Calculated properties

PET-MAD-S 1.6 (machine-learned potential) predicts that Na4Ag4SeSTe2 (I4mm) has a Hill-averaged shear modulus G<sub>H</sub> of 15.28 GPa, a modulus of elasticity (Hill average) of 40.14 GPa, a highest Gamma-point phonon wavenumber of the calculated cell of 195.9 cm-1, a formation energy referenced to the P4mm phases of Na<sub>2</sub>Ag<sub>2</sub>SeTe and Na<sub>2</sub>Ag<sub>2</sub>STe of 0.179 meV/atom, a polycrystalline Poisson's ratio ν (Hill average) of 0.314 and a longitudinal sound velocity v<sub>l</sub> (polycrystalline) of 3.260 km/s.

PET-MAD-S 1.6 (machine-learned potential) gives Sn<sub>2</sub>Ge<sub>2</sub>C (#8) a Hill-averaged shear modulus G<sub>H</sub> of 37.69 GPa, a modulus of elasticity (Hill average) of 96.32 GPa and a polycrystalline Poisson's ratio ν (Hill average) of 0.278.

PET-OMat-S (machine-learned potential) gives ordered MoZr<sub>0.5</sub>Ti<sub>0.5</sub>O<sub>4</sub> (#21) a Hill-averaged shear modulus G<sub>H</sub> of 40.75 GPa, a modulus of elasticity (Hill average) of 113.0 GPa, a highest Gamma-point phonon wavenumber of the calculated cell of 740.8 cm-1, a polycrystalline Poisson's ratio ν (Hill average) of 0.386, a longitudinal sound velocity v<sub>l</sub> (polycrystalline) of 6.793 km/s and a v<sub>t</sub> (polycrystal) of 2.924 km/s.

MACE-MPA-0 (machine-learned potential) predicts that AlGaIn2O6 (R3) has a Hill-averaged shear modulus G<sub>H</sub> of 81.32 GPa, a modulus of elasticity (Hill average) of 210.1 GPa, a highest Gamma-point phonon wavenumber of the calculated cell of 628.1 cm-1, a formation energy referenced to the R3c phases of AlInO<sub>3</sub> and GaInO<sub>3</sub> of 2.117 meV/atom, a polycrystalline Poisson's ratio ν (Hill average) of 0.291 and a longitudinal sound velocity v<sub>l</sub> (polycrystalline) of 6.582 km/s.

MACE-MPA-0 (machine-learned potential) gives In<sub>2</sub>SiGeO<sub>7</sub> (#8) a Hill-averaged shear modulus G<sub>H</sub> of 51.87 GPa, a modulus of elasticity (Hill average) of 137.3 GPa, a highest Gamma-point phonon wavenumber of the calculated cell of 1009 cm-1, a formation energy referenced to the C2/m phases of In<sub>2</sub>Si<sub>2</sub>O<sub>7</sub> and In<sub>2</sub>Ge<sub>2</sub>O<sub>7</sub> of 4.513 meV/atom, a polycrystalline Poisson's ratio ν (Hill average) of 0.323 and a longitudinal sound velocity v<sub>l</sub> (polycrystalline) of 6.202 km/s.

PET-OMat-S+D3(BJ) (machine-learned potential) predicts that CuNaCl<sub>2</sub> (#156) has a Hill-averaged shear modulus G<sub>H</sub> of 4.87 GPa, a modulus of elasticity (Hill average) of 13.94 GPa, a C11 of 43.40 GPa, a C12 of 32.36 GPa, a C13 of 23.68 GPa and a C33 of 61.74 GPa.

PET-OMAD-S (machine-learned potential) predicts that Ta<sub>2</sub>HfV<sub>2</sub>C<sub>5</sub> (#71) has a Hill-averaged shear modulus G<sub>H</sub> of 168.2 GPa, a modulus of elasticity (Hill average) of 420.4 GPa, a polycrystalline Poisson's ratio ν (Hill average) of 0.250, a longitudinal sound velocity v<sub>l</sub> (polycrystalline) of 6.690 km/s, a v<sub>t</sub> (polycrystal) of 3.864 km/s and a Debye temperature from elastic wave velocities of 586.0 K.

PBE predicts that Pd has a Hill-averaged shear modulus G<sub>H</sub> of 42.19 GPa, a modulus of elasticity (Hill average) of 116.8 GPa, a C11 of 199.8 GPa, a C12 of 153.7 GPa, a C44 of 63.18 GPa and a highest Gamma-point phonon wavenumber of the calculated cell of 208.9 cm-1. Experimentally, it has a shear modulus of 43 GPa (polycrystal), a Young's modulus of 112 GPa (in tension), a C11 of 226.51 GPa (single crystal, 220 K), a C12 of 177.1 GPa (single crystal, 293 K, ultrasonic) and a C44 of 71.73 GPa (fcc, single crystal, 300 K, adiabatic).

PBEsol gives ordered PbTe<sub>0.25</sub>S<sub>0.75</sub> (#221) (remark: doubtful) a Hill-averaged shear modulus G<sub>H</sub> of 30.08 GPa, a modulus of elasticity (Hill average) of 76.56 GPa, a polycrystalline Poisson's ratio ν (Hill average) of 0.273, a longitudinal sound velocity v<sub>l</sub> (polycrystalline) of 3.498 km/s, a v<sub>t</sub> (polycrystal) of 1.955 km/s and a Debye temperature from elastic wave velocities of 214.0 K.

MACE-MPA-0+D3(BJ) (machine-learned potential) gives Ge<sub>2</sub>PbSiN<sub>4</sub>O<sub>2</sub> (#1) a Hill-averaged shear modulus G<sub>H</sub> of 35.73 GPa, a modulus of elasticity (Hill average) of 90.12 GPa, a highest Gamma-point phonon wavenumber of the calculated cell of 822.4 cm-1, a polycrystalline Poisson's ratio ν (Hill average) of 0.261, a longitudinal sound velocity v<sub>l</sub> (polycrystalline) of 4.537 km/s and a v<sub>t</sub> (polycrystal) of 2.580 km/s.

MACE-MPA-0 (machine-learned potential) gives KNaTaNbO6 (Pmmm) a Hill-averaged shear modulus G<sub>H</sub> of 101.4 GPa, a modulus of elasticity (Hill average) of 254.8 GPa, a highest Gamma-point phonon wavenumber of the calculated cell of 864.0 cm-1, a polycrystalline Poisson's ratio ν (Hill average) of 0.256, a longitudinal sound velocity v<sub>l</sub> (polycrystalline) of 7.483 km/s and a v<sub>t</sub> (polycrystal) of 4.284 km/s.

PET-OMat-S (machine-learned potential) gives In<sub>2</sub>GaBAlSb<sub>5</sub> (#5) a Hill-averaged shear modulus G<sub>H</sub> of 24.90 GPa, a modulus of elasticity (Hill average) of 63.57 GPa, a highest Gamma-point phonon wavenumber of the calculated cell of 463.8 cm-1, a formation energy referenced to the C2221 phases of In<sub>2</sub>Ga<sub>2</sub>AlSb<sub>5</sub> and In<sub>2</sub>B<sub>2</sub>AlSb<sub>5</sub> of -8.682 meV/atom, a polycrystalline Poisson's ratio ν (Hill average) of 0.276 and a Vickers hardness (empirical model) of 3.760 GPa.

PBEsol gives ordered Cs<sub>0.75</sub>K<sub>0.25</sub>Cl<sub>0.5</sub>I<sub>0.5</sub> (#139) a Hill-averaged shear modulus G<sub>H</sub> of 5.46 GPa, a modulus of elasticity (Hill average) of 14.18 GPa, a highest Gamma-point phonon wavenumber of the calculated cell of 141.1 cm-1, a polycrystalline Poisson's ratio ν (Hill average) of 0.300, a longitudinal sound velocity v<sub>l</sub> (polycrystalline) of 2.385 km/s and a v<sub>t</sub> (polycrystal) of 1.275 km/s.

PET-OMAD-S (machine-learned potential) gives Pt2GeSi (Pmn21) a Hill-averaged shear modulus G<sub>H</sub> of 59.35 GPa and a modulus of elasticity (Hill average) of 160.0 GPa.

MACE-MPA-0 (machine-learned potential) gives Ti2CuAl (Cmmm) a Hill-averaged shear modulus G<sub>H</sub> of 52.14 GPa, a modulus of elasticity (Hill average) of 136.1 GPa and a polycrystalline Poisson's ratio ν (Hill average) of 0.305.

PET-OMat-S (machine-learned potential) predicts that CuCoSi<sub>2</sub> (#26) (remark: doubtful: it relaxed to a cell whose proportions differ from the given one's by over 8%) has a Hill-averaged shear modulus G<sub>H</sub> of 59.26 GPa and a modulus of elasticity (Hill average) of 156.3 GPa.

PBE+D3(BJ) predicts that Ag2AlInCl8 (P-1) has a Hill-averaged shear modulus G<sub>H</sub> of 8.62 GPa, a modulus of elasticity (Hill average) of 22.56 GPa, a highest Gamma-point phonon wavenumber of the calculated cell of 394.8 cm-1, a formation energy referenced to the C2/m phases of AgAlCl<sub>4</sub> and AgInCl<sub>4</sub> of 1.629 meV/atom and a polycrystalline Poisson's ratio ν (Hill average) of 0.308.

MACE-MPA-0 (machine-learned potential) predicts that ordered Mg<sub>0.4</sub>Zn<sub>0.6</sub>O (#160) has a Hill-averaged shear modulus G<sub>H</sub> of 44.73 GPa, a modulus of elasticity (Hill average) of 119.8 GPa, a C11 of 204.2 GPa, a C12 of 94.10 GPa, a C13 of 76.74 GPa and a C33 of 209.5 GPa.

EAM (force field) gives NiPdCo<sub>2</sub> (#166) a Hill-averaged shear modulus G<sub>H</sub> of 57.26 GPa, a modulus of elasticity (Hill average) of 153.9 GPa, a C11 of 262.0 GPa, a C12 of 126.4 GPa, a C13 of 106.5 GPa and a C33 of 276.7 GPa.

PBEsol predicts that InAlO3 (R32) has a Hill-averaged shear modulus G<sub>H</sub> of 89.56 GPa, a modulus of elasticity (Hill average) of 233.9 GPa, a C11 of 354.0 GPa, a C12 of 170.1 GPa, a C13 of 121.0 GPa and a C33 of 294.8 GPa.

SevenNet-0+D3(BJ) (machine-learned potential) predicts that ordered HfSe<sub>1.75</sub>Te<sub>0.25</sub> (#6) has a Hill-averaged shear modulus G<sub>H</sub> of 19.10 GPa, a modulus of elasticity (Hill average) of 49.12 GPa and a polycrystalline Poisson's ratio ν (Hill average) of 0.286.

SevenNet-l3i5 (machine-learned potential) predicts that CoMnTi<sub>2</sub> (#123) has a Hill-averaged shear modulus G<sub>H</sub> of 53.08 GPa, a modulus of elasticity (Hill average) of 146.7 GPa, a C11 of 276.9 GPa, a C12 of 169.3 GPa, a C13 of 168.9 GPa and a C33 of 297.5 GPa.

PET-OMAD-S (machine-learned potential) gives MoW<sub>2</sub>Ge<sub>2</sub>Si<sub>4</sub> (#42) a Hill-averaged shear modulus G<sub>H</sub> of 154.6 GPa, a modulus of elasticity (Hill average) of 369.1 GPa, a polycrystalline Poisson's ratio ν (Hill average) of 0.193, a longitudinal sound velocity v<sub>l</sub> (polycrystalline) of 6.508 km/s, a v<sub>t</sub> (polycrystal) of 4.012 km/s and a Debye temperature from elastic wave velocities of 548.7 K.

BLYP gives half-Heusler ZnLiP a Hill-averaged shear modulus G<sub>H</sub> of 44.45 GPa, a modulus of elasticity (Hill average) of 104.9 GPa, a C11 of 111.5 GPa, a C12 of 26.36 GPa, a C44 of 45.76 GPa and a polycrystalline Poisson's ratio ν (Hill average) of 0.180.

PET-OMAD-S (machine-learned potential) gives Al<sub>2</sub>Pt<sub>4</sub>P<sub>3</sub>I<sub>3</sub> (#156) a Hill-averaged shear modulus G<sub>H</sub> of 21.99 GPa, a modulus of elasticity (Hill average) of 60.19 GPa, a C11 of 128.5 GPa, a C12 of 81.05 GPa, a C13 of 50.62 GPa and a C33 of 89.55 GPa.

MACE-MPA-0 (machine-learned potential) gives Al<sub>5</sub>BO (#5) a Hill-averaged shear modulus G<sub>H</sub> of 27.38 GPa, a modulus of elasticity (Hill average) of 71.56 GPa, a highest Gamma-point phonon wavenumber of the calculated cell of 596.6 cm-1, a formation energy referenced to the R-3m phases of B<sub>6</sub>O and Al<sub>6</sub>O of 76.50 meV/atom, a polycrystalline Poisson's ratio ν (Hill average) of 0.307 and a longitudinal sound velocity v<sub>l</sub> (polycrystalline) of 6.709 km/s.

PET-MAD-S 1.6 (machine-learned potential) gives CsRbSnI6 (F-43m) a Hill-averaged shear modulus G<sub>H</sub> of 4.20 GPa, a modulus of elasticity (Hill average) of 11.12 GPa, a highest Gamma-point phonon wavenumber of the calculated cell of 158.2 cm-1 and a polycrystalline Poisson's ratio ν (Hill average) of 0.322.

PET-OMat-S (machine-learned potential) gives PbSn<sub>3</sub>Cs<sub>4</sub>I<sub>12</sub> (#6) a Hill-averaged shear modulus G<sub>H</sub> of 4.56 GPa, a modulus of elasticity (Hill average) of 11.79 GPa, a highest Gamma-point phonon wavenumber of the calculated cell of 128.2 cm-1, a formation energy referenced to the Pnma phases of CsPbI<sub>3</sub> and CsSnI<sub>3</sub> of 0.097 meV/atom, a polycrystalline Poisson's ratio ν (Hill average) of 0.292 and a longitudinal sound velocity v<sub>l</sub> (polycrystalline) of 1.846 km/s.

PET-OMat-S (machine-learned potential) predicts that Pd<sub>3</sub>Pt<sub>3</sub>SiGe<sub>2</sub> (#174) has a Hill-averaged shear modulus G<sub>H</sub> of 45.46 GPa, a modulus of elasticity (Hill average) of 125.4 GPa, a highest Gamma-point phonon wavenumber of the calculated cell of 351.4 cm-1 and a formation energy referenced to the P-62m phases of PtPdSi and PtPdGe of 6.922 meV/atom.

PBEsol predicts that HgTe (F-43m) (remark: doubtful) has a Hill-averaged shear modulus G<sub>H</sub> of 11.46 GPa, a modulus of elasticity (Hill average) of 31.53 GPa, a C11 of 50.21 GPa, a C12 of 38.05 GPa, a C44 of 17.50 GPa and a polycrystalline Poisson's ratio ν (Hill average) of 0.375. When HgTe (F-43m) is measured, the shear modulus is 14.7 GPa, the Young's modulus is 39.4 GPa (290 K, Hill average from single-crystal stiffnesses), the C11 is 54.1 GPa (300 K), the C12 is 36.76 GPa (single crystal, 290 K, ultrasonic), the C44 is 22.2 GPa and the Poisson's ratio is 0.344 (isotropic average of measured elastic constants).

PET-OMat-S (machine-learned potential) predicts that ZnNa<sub>6</sub>Se<sub>3</sub>S (#186) has a Hill-averaged shear modulus G<sub>H</sub> of 11.40 GPa, a modulus of elasticity (Hill average) of 29.91 GPa, a C11 of 43.22 GPa, a C12 of 23.17 GPa, a C13 of 16.78 GPa and a C33 of 39.84 GPa.

SevenNet-l3i5 (machine-learned potential) predicts that Ga<sub>8</sub>Al<sub>4</sub>C<sub>3</sub> (#5) has a Hill-averaged shear modulus G<sub>H</sub> of 14.80 GPa, a modulus of elasticity (Hill average) of 40.67 GPa, a highest Gamma-point phonon wavenumber of the calculated cell of 1672 cm-1 and a formation energy referenced to the R-3m phases of Ga<sub>4</sub>C and Al<sub>4</sub>C of -38.28 meV/atom.